Computed values

Formula & Symmetry & expt. & Method & Cell volume per atom [A^3/atom] \\
\hline
Li$_3$UO$_4$ & Pm-3m & - & r2SCAN+U & 10.1 \\
LiBO$_2$ & Cmc2$_1$ & LiBO2 (P21/c): volume = 9.26 Å³/atom (diffraction) & HSE06 & 6.9 \\